Computed values

Pd<sub>2</sub>Au<sub>7</sub>In<sub>3</sub> (space group No. 123) / r²SCAN / theoretical density 15.07 g/cm^3 / E<sub>hull</sub> (compound itself excluded from the hull) -19 meV/atom / energy of cohesion 3.54 eV/atom / DOS at the Fermi level 0.24 per eV per atom
CsBa2InPa2O9 (space group P4/mmm) / r²SCAN / ΔE<sub>f</sub> -3.19 eV/atom
RbCrCl<sub>3</sub> (space group No. 221) / GGA-PBE / theoretical density 3.22 g/cm^3 / E<sub>hull</sub> (compound itself excluded from the hull) 60 meV/atom / energy of cohesion 3.26 eV/atom / DOS at the Fermi level 0.18 per eV per atom
Tb<sub>3</sub>ScS<sub>6</sub> (space group No. 12) / r²SCAN / theoretical density 5.36 g/cm^3 / E<sub>hull</sub> (compound itself excluded from the hull) 12 meV/atom
ScCo<sub>3</sub> (space group No. 221) / GGA-PBE / theoretical density 7.15 g/cm^3 / E<sub>hull</sub> (compound itself excluded from the hull) 196 meV/atom / energy of cohesion 4.87 eV/atom / DOS at the Fermi level 1.07 per eV per atom
Mg6Al2B6O5 (space group R-3m) / GGA-PBE / cell volume per atom 9.5 A^3/atom
ZnGaAsTe (space group No. 160) / HSE06 with spin-orbit coupling / calculated bandgap 0.53 eV
Li<sub>2</sub>CoGeS<sub>4</sub> (space group No. 7) / r²SCAN / magnetic moment per atom 0.00 μB/atom
Th2Se3S (space group P-62m) / r2SCAN+rVV10 / ΔE<sub>f</sub> -2.13 eV/atom
Ti<sub>3</sub>Ga (space group No. 223) / GGA-PBE / cell volume per atom 16.3 A^3/atom; vs experiment: Ti3Ga (P63/mmc): volume = 16.54 Å³/atom (diffraction)
RbSrBi (space group No. 129) / HSE / calculated minimum direct band gap 1.29 eV
sodium orthothiostannate (space group No. 114) / r²SCAN / ΔE<sub>f</sub> -1.15 eV/atom